Computed values

LuNiP2 (space group Cmmm) was studied in DFT-PBE, where its magnetic moment per atom equals 0.00 μ_B/atom.
Within TASK, wolframite-type NiMoO4 (+1.6% strain applied along the [010] axis) is found to have a magnetic moment per atom of 0.33 μ_B/atom.
Within M08-HX, RbMgCrCl6 (space group P312) is found to have a magnetic moment per atom of 0.33 μ_B/atom.
Within PBEsol+SOC, NaAc2FeO6 (space group Fm-3m) (remark: not the ground state) is found to have a magnetic moment per atom of 0.30 μ_B/atom.
MgMnCuPt (space group F-43m) was studied in r²SCAN+rVV10 (remark: not the ground state), where its magnetic moment per atom equals 1.07 μ_B/atom.
Within LDA (VWN), Cu6CoNi (space group P-6m2) is found to have a magnetic moment per atom of 0.20 μ_B/atom.
TiMn2Pt (space group P4/mmm) (++−− spin pattern) was studied in DFT (r2SCAN), where its magnetic moment per atom equals 0.00 μ_B/atom.
Within TASK, FeTaNbO6 (space group Cm) (spins up-up-down) is found to have a magnetic moment per atom of 0.15 μ_B/atom.
Heusler MnCo2Si (space group Fm-3m) (+2% biaxial strain in (111), no Poisson relaxation) was studied in hybrid DFT (HSE06), where its magnetic moment per atom equals 1.28 μ_B/atom. Experimentally, unstrained MnCo2Si (Fm-3m) has a saturation moment per atom of 1.225 μB.
Within DFT (LDA), TiMoS2Te2 (space group P-6m2) (remark: doubtful: the smearing may have much effect on the result) is found to have a magnetic moment per atom of 0.00 μ_B/atom.
Ir5Co7 (space group P3m1) was studied in DFT (LDA) (remark: not the ground state), where its magnetic moment per atom equals 0.97 μ_B/atom.
Within DFT (LDA), CrCu3 (space group I4/mmm) (at the lattice parameters of CrAu3) is found to have a magnetic moment per atom of 0.00 μ_B/atom.
FeRhPd2 (space group P4/mmm) (spins 120° spiral) was studied in DFT-PBEsol, where its magnetic moment per atom equals 0.00 μ_B/atom.
Within DFT-PBEsol, Fe3C (space group R-3c) (120° spin structure) is found to have a magnetic moment per atom of 0.00 μ_B/atom. As measured, Fe3C (cementite, Pnma) has a saturation moment per atom of 1.2 μB (291 K, average per Fe atom at 18 C).
Within DFT-PBEsol, CrH3 (space group Pm-3m) is found to have a magnetic moment per atom of 0.49 μ_B/atom.
Within hybrid DFT (HSE06), Ba4NiAsO8 (space group Cmmm) (at the lattice parameters of Ba4NiSbO8) is found to have a magnetic moment per atom of 0.07 μ_B/atom.